DFT results

In the lab, InN (P63mc) shows a band gap of 0.69 eV (wurtzite, 298 K). With HSEsol, we obtain for wurtzite indium nitride in P6_3mc, No. 186 a calculated minimum vertical band gap of 0.524 eV.
With RPBE+D3, we obtain for tetragonal lithium thiophosphate in I-42m, No. 121 a volume of 19.2 Å3/atom.
Calculations on NiOsCl6 in C2 with PBE+D3(BJ) yield a mean density of states in a window of roughly ±0.2 eV centred on EF of 0.515 states/eV per atom and a largest atomic spin magnetic moment of 1.282 μB.
Calculations on trigonal Ga3NSb2 in P3m1, No. 156 with PBEsol yield a mean density of states in a window of roughly ±0.2 eV centred on EF of 0.247 states/eV per atom.
Calculations on tetragonal Ba3ZrTi2O9 in P4mm, No. 99 with rigid-ion Morse (force field) (remark: doubtful) yield a volume of 13.5 Å3/atom.
With PBEsol, we obtain for rhombohedral Al2Ga2PAs3 in R3m, No. 160 a volume of 22.2 Å3/atom.
With r2SCAN, we obtain for Pt3PdGeSi3 in Pm (at 5 GPa) a mean density of states in a window of roughly ±0.2 eV centred on EF of 0.235 states/eV per atom.
With PBE, we obtain for monoclinic BST50 in Pm, No. 6 (+1.2% (001) biaxial strain) an energy difference ΔE with respect to the unstrained lattice of 1.552 meV per atom and a mean biaxial stress (tension positive) of 1.667 GPa.
With PBEsol+SOC, we obtain for trigonal ScBP2 in P-3m1, No. 164 a mean density of states in a window of roughly ±0.2 eV centred on EF of 0.273 states/eV per atom.
Calculations on tetragonal CaVS3 in P4mm, No. 99 (AFM stacking of FM (001) layers) with PBE yield a lattice constant a of 4.445 angstrom, a length of lattice vector c of 5.728 angstrom, a ρ of 2.747 g/cm3 and an avg. NN distance rNN of 2.371 angstrom.
Calculations on SeO2 in Pmc21 (+2% biaxial strain in the (001) plane, other dimensions held) with HSE06@PBE (remark: doubtful: the step to a band edge, which was taken from another method's bands, may not hold here) yield a calculated minimum vertical band gap of 5.054 eV.
With PBEsol, we obtain for trigonal Sc2InN3 in P-3m1, No. 164 (-1% [0001] uniaxial strain) a volume of 11.7 Å3/atom.
With LDA, we obtain for rhombohedral zinc silicon nitride in R3m, No. 160 a directionally averaged hole effective mass (harmonic mean) of 0.638 m_0.
Calculations on cubic titanium arsenide in Fm-3m, No. 225 (-3% (001) biaxial strain) with optB88-vdW (remark: without LO-TO splitting) yield a highest phonon wavenumber at q = 0 (without LO–TO splitting) of 308 cm^-1.
Calculations on monoclinic ordered LiCl0.75Br0.25 in C2/m, No. 12 (+3% (001) biaxial strain) with PBEsol yield a volume of 17.8 Å3/atom.
Calculations on TaInS2 in P63/mmc with PET-MAD-S 1.6 (machine-learned potential) (remark: without LO-TO splitting) yield a highest phonon wavenumber at q = 0 (without LO–TO splitting) of 372 cm^-1.
When InSb (zincblende, F-43m) is measured, the highest zone-centre phonon is 179.6 cm⁻¹ (300 K, polarized micro-Raman). Calculations on wurtzite indium antimonide with PBE (remark: without LO-TO splitting) yield a highest phonon wavenumber at q = 0 (without LO–TO splitting) of 168 cm^-1.
Calculations on tetragonal Sr3ZrTi2O9 in P4/mmm, No. 123 with PBEsol yield a ρ of 5.198 g/cm3, an avg. NN distance rNN of 2.121 angstrom, a lattice constant a of 3.995 angstrom, a length of lattice vector c of 11.89 angstrom and an average of the 12 shortest interatomic distances from the Sr site of 2.818 angstrom.
Calculations on rhombohedral antimony telluride in R-3m, No. 166 (under biaxial strain of -1.5% in the (0001) plane, other dimensions fixed) with PBE+D3(BJ) yield a lowest zone-center optical phonon frequency (negative if imaginary) of 54.28 cm^-1.
Calculations on AlBP2 in C2/m with PET-OMAD-S (machine-learned potential) (remark: doubtful: it includes the strain energy of another functional's geometry) yield a ΔHf of -0.20 eV atom⁻¹.
Calculations on orthorhombic PtPdSi2 in Pmn2_1, No. 31 (-4.5% [100] uniaxial strain) with r2SCAN yield a lattice constant a of 3.403 angstrom, a b of 5.676 angstrom, a length of lattice vector c of 6.121 angstrom, a ρ of 10.04 g/cm3, an avg. NN distance rNN of 2.435 angstrom and a shortest Pd–neighbor distance in the first coordination shell of 2.431 angstrom.
With r2SCAN, we obtain for tetragonal Cs6O2BrI in P4/mmm, No. 123 an electron effective mass m* of 0.37 m_0.
With r2SCAN, we obtain for tetragonal WPdGe in P4/nmm, No. 129 a volume of 16.1 Å3/atom.
When unstrained W0.5Mo0.5S2 (alloy, P63/mmc) is measured, the band gap is 1.4 eV (photoluminescence at ambient conditions). Calculations on hexagonal ordered W0.5Mo0.5S2 in P-6m2, No. 187 (under biaxial strain of +3% in the (0001) plane, other dimensions fixed) with GW (G₀W₀@LDA) yield a calculated bandgap of 0.90 eV.
As measured, Si0.5Ge0.5 (alloy, amorphous) has an optical gap of 1.43 eV (film, hydrogenated a-Si,Ge:H, about 50 at.% Ge, magnetron sputtered, Tauc plot). Calculations on monoclinic ordered Si0.5Ge0.5 in Pm, No. 6 (+0.8% [010] uniaxial strain) with PBE yield a calculated bandgap of 0.25 eV.
With r2SCAN, we obtain for TaNbO4 in P21/c (-1.5% uniaxial strain along [100]) a lattice constant a of 5.644 angstrom, a b of 4.998 angstrom, a length of lattice vector c of 5.703 angstrom, a ρ of 7.970 g/cm3, an avg. NN distance rNN of 2.001 angstrom and a shortest O–neighbor distance in the first coordination shell of 1.998 angstrom.
With PW91, we obtain for Nb3Tl in Pm-3n a mean density of states in a window of roughly ±0.2 eV centred on EF of 1.438 states/eV per atom.
With PBE, we obtain for cubic TaCo in Pm-3m, No. 221 (remark: not the ground state) a mean density of states in a window of roughly ±0.2 eV centred on EF of 0.662 states/eV per atom, a mean magnitude of the group velocity on the Fermi surface of 3.156 10⁵ m/s, a spin polarization near EF of 22.45 %, a Voigt–Reuss–Hill shear modulus of 76.63 GPa, a VRH Young's modulus of 205.2 GPa and an elastic stiffness c11 of 305.9 GPa.
With LDA, we obtain for trigonal In6N2As3Sb in P3m1, No. 156 (-1% [11-20] uniaxial strain) an energy difference ΔE with respect to the unstrained lattice of 0.535 meV per atom and a uniaxial normal stress (compression negative) of -0.588 GPa.
With LDA, we obtain for Ta2VTiSi4 in Pmm2 (+2.25% shear strain between [010] and [001]) a mean density of states in a window of roughly ±0.2 eV centred on EF of 0.463 states/eV per atom, an energy difference ΔE with respect to the unstrained lattice of 3.068 meV per atom and a shear stress of 3.047 GPa.
With vdW-DF-cx, we obtain for tetragonal SrPbRu2O6 in I-42m, No. 121 (remark: doubtful: it includes the strain energy of another functional's geometry) a ΔHf of -1.59 eV atom⁻¹.
With HSE06@PBE, we obtain for orthorhombic YInAlN3 in Imm2, No. 44 (P = 8 GPa) a calculated bandgap of 2.70 eV.